Calculated properties

Calculations on NaFeP$_3$O$_9$ (space group P$\bar{6}$c2, hexagonal) with DFT (r2SCAN) yield a largest spin moment on one atom of 3.700 μB.
As measured, SiO2 (C2221) has a volume of 15.08 Å³/atom (diffraction). With MACE-MPA-0 (machine-learned potential), we obtain for orthorhombic tridymite (silica) (space group C222$_1$, orthorhombic) a volume of 15.8 Å³/atom.
With rev-vdW-DF2, we obtain for Mo$_4$Se$_3$Te$_5$ (space group Pm, monoclinic) (-3% (001) biaxial strain) a volume of 22.4 Å³/atom.
With PET-OMat-S (machine-learned potential), we obtain for Li3Bi (space group P63/mmc) (+1.6% uniaxial strain along [11-20]) a lowest optical phonon at the zone centre (negative if imaginary) of 36.61 cm⁻¹.
Calculations on Pd$_3$ZnO$_4$ (space group Pm$\bar{3}$n, cubic) with SevenNet-0 (machine-learned potential) (remark: without LO-TO splitting) yield a top optical phonon of 480 cm-1.
Calculations on trirutile magnesium tantalate (pressure: 12 GPa) with DFT-PBEsol yield a mean electron mass of 1.30 m_e.
With revPBE, we obtain for CeRh$_2$P$_2$ (space group P4/nmm, tetragonal) (remark: doubtful: it includes the strain energy of another functional's geometry) an energy of formation of -1.06 eV/atom.
With HSEsol, we obtain for rhombohedral BiAlO$_3$ (uniaxial strain ε = -1.2% along [0001]) a calculated band gap of 3.94 eV.
With DFT (r2SCAN), we obtain for YScAlN3 (space group Cm) (+1% uniaxial strain along [010]) a hole mass (harmonic mean over directions) of 0.436 m_e, an energy relative to the unstrained cell of 1.013 meV/atom and a uniaxial stress, positive in tension of 2.877 GPa.
Calculations on Sn4Si4C5Ge3 (space group P3m1) (+1.5% biaxial strain in the (10-10) plane) with rev-vdW-DF2 yield a volume of 17.8 Å³/atom.
With DFT-PBEsol, we obtain for spinel sodium tungstate (+1.6% (001) biaxial strain) a mean electron mass of 0.55 m_e.
Calculations on LaYAl$_2$O$_6$ (space group Imm2, orthorhombic) with DFT (LDA) (remark: doubtful) yield a hole mass (harmonic mean over directions) of 1.003 m_e.
Calculations on L10 PtNi (space group P4/mmm, tetragonal) with SevenNet-0 (machine-learned potential) (remark: without LO-TO splitting) yield a top optical phonon of 221 cm-1.
Calculations on Ba$_2$ZrPbO$_6$ (space group Fm$\bar{3}$m, cubic) with TPSS yield a calculated band gap of 2.28 eV.
With PET-OMAD-S (machine-learned potential), we obtain for silver selenide (Ag$_2$Se) (space group Fm$\bar{3}$m, cubic) (+1.2% (001) biaxial strain) an energy relative to the unstrained cell of -0.319 meV/atom and a mean in-plane stress, positive in tension of -0.130 GPa.
With PBE+rVV10L, we obtain for Ca$_2$CuFeO$_4$ (space group P4/mmm, tetragonal) a volume of 12.0 Å³/atom.